First-principles data

Compound, Space group, System, Functional, Cell volume per atom [Å^3/atom], measured
VN, I41md, -, r2SCAN+rVV10, 8.5, "VN (Fm-3m): volume = 8.82 Å³/atom (293 K, diffraction)"
Pb2CdO2I2, C2/m, -, rVV10, 26.3, -
Ti2VMoN2, Imm2, -, PBEsol, 11.7, -
ScPtIn, P-62m, -, HISS+SOC, 19.2, -
CsBrF2, Pnnm, P = 8 GPa, PET-MAD-S 1.6+D3(BJ) (machine-learned potential), 19.5, -
Pb2Fe2OS2F2, I4/mmm, P = 2 GPa, HSE06, 16.4, -
Li2BaO2, P-3m1, -, MACE-MPA-0 (machine-learned potential), 14.1, -
Ba2SrTi3O9, P3m1, -, MACE-MPA-0 (machine-learned potential), 13.1, -
germanium monoselenide, Cmcm, -, rev-vdW-DF2, 26.6, GeSe (Pnma): volume = 22.91 Å³/atom (diffraction)
Cs2Ga2Bi2O, C2/m, -, SCAN+rVV10, 31.4, -
2H delafossite silver aluminum oxide, -, ε_biax = +2% in the (0001) plane, PET-OMAD-S (machine-learned potential), 11.3, unstrained AgAlO2 (P63/mmc): volume = 11.09 Å³/atom (diffraction)
Nb3C, Cmcm, -, r2SCAN, 14.5, -
Sc4Nb4Sn3Ge, I4mm, -, PET-OMat-S (machine-learned potential), 21.2, -
BaCoIn3, Pm-3m, -, PBEsol, 24.8, -
Si5GeSn4, I-4m2, P = 2 GPa, PET-OMat-S (machine-learned potential), 25.8, -
As4S3O, P1, ε_biax = +1.5% in the (001) plane, LDA, 20.3, -
ScAl2Si2, P-3m1, -, r2SCAN, 18.4, -
Rb2SrPb2Se4, C2/m, -, SevenNet-l3i5 (machine-learned potential), 37.2, -
InGa2P3, Cmc21, -2.4% biaxial strain in the (100) plane, PET-MAD-S 1.6 (machine-learned potential), 21.3, -
BaCaAu2P2, P-3m1, -, r2SCAN, 23.1, -
L12 CrCo3, -, -, SevenNet-l3i5 (machine-learned potential), 10.6, -
Ta4CN3, P2/m, -, r2SCAN, 10.7, -
InSn2Te3, P-3m1, -, r2SCAN, 31.5, -
L21 TiPd2In, -, -, PBEsol, 16.1, -